Calculated properties

formula	symmetry	case	theory	remark	result	measured
GeSnTe<sub>4</sub>	-	atomically thin sheet	PBE+D3(BJ)	doubtful	density of states within about 0.2 eV of the Fermi level 0.553 states/eV per atom	-
monoclinic PdNi<sub>3</sub>Ge<sub>2</sub>Si<sub>2</sub>	Pm, monoclinic	+1.5% biaxial strain in the (010) plane, other dimensions held	AM05	-	density of states within about 0.2 eV of the Fermi level 0.322 states/eV per atom	-
L10 NiPt	-	-	WC	-	density of states within about 0.2 eV of the Fermi level 1.501 states/eV per atom; spin polarisation near the Fermi level -57.30 %; largest spin moment on one atom 0.776 μB	Ni0.5Pt0.5 (alloy, Fm-3m): ordered moment 0.28 μB (for Ni, magnetic diffuse neutron scattering)
CoCu	P-6m2	-0.8% biaxial strain in the (10-10) plane	WC	-	density of states within about 0.2 eV of the Fermi level 1.032 states/eV per atom; mean Fermi velocity 3.140 10⁵ m/s; spin polarisation near the Fermi level -65.99 %; largest spin moment on one atom 1.621 μB	-
orthorhombic WMo	Cmme, orthorhombic	at 3 GPa	PBE	-	density of states within about 0.2 eV of the Fermi level 0.547 states/eV per atom; mean Fermi velocity 7.437 10⁵ m/s	-
hexagonal WSiC<sub>2</sub>	P6<sub>3</sub>mc, hexagonal	+3% uniaxial strain along [11-20], other dimensions held	PBE	-	density of states within about 0.2 eV of the Fermi level 0.344 states/eV per atom; energy relative to the unstrained cell 11.79 meV/atom; uniaxial stress, positive in tension 11.18 GPa	-
rhombohedral Pd<sub>3</sub>In<sub>2</sub>PCl	R3m, rhombohedral	at 2.5 GPa	PBEsol	-	density of states within about 0.2 eV of the Fermi level 0.352 states/eV per atom	-
C11b Cr2Al	I4/mmm	-	WC	-	density of states within about 0.2 eV of the Fermi level 0.852 states/eV per atom; mean Fermi velocity 2.760 10⁵ m/s	-
orthorhombic Mo<sub>3</sub>Ir	Pmm2, orthorhombic	on the lattice of Ru3Ir	LAK	-	density of states within about 0.2 eV of the Fermi level 0.913 states/eV per atom	-
monoclinic IrRuNi<sub>2</sub>Si<sub>4</sub>	Pm, monoclinic	-	PBEsol	-	density of states within about 0.2 eV of the Fermi level 0.348 states/eV per atom	-
rhombohedral CoGe	R-3m, rhombohedral	-0.5% biaxial strain in the (11-20) plane	rev-vdW-DF2	-	density of states within about 0.2 eV of the Fermi level 0.834 states/eV per atom; mean Fermi velocity 3.432 10⁵ m/s; spin polarisation near the Fermi level -14.87 %; largest spin moment on one atom 0.172 μB	-
orthorhombic Sr<sub>2</sub>PtO<sub>2</sub>S<sub>2</sub>	Imm2, orthorhombic	+1% uniaxial strain along [001]	PBE	doubtful	density of states within about 0.2 eV of the Fermi level 0.118 states/eV per atom	-
monoclinic GaSiGe<sub>2</sub>	P2, monoclinic	-	LDA	-	density of states within about 0.2 eV of the Fermi level 0.358 states/eV per atom; mean Fermi velocity 10.58 10⁵ m/s	-
tetragonal RuNb<sub>2</sub>N<sub>3</sub>	I4/mmm, tetragonal	-	LDA	-	density of states within about 0.2 eV of the Fermi level 0.508 states/eV per atom	-
RuNiCu2	P4/mmm	at 6 GPa	revPBE	-	density of states within about 0.2 eV of the Fermi level 1.262 states/eV per atom	-
TlAlAs2	P4/mmm	-	PBE+D3(BJ)	-	density of states within about 0.2 eV of the Fermi level 0.391 states/eV per atom	-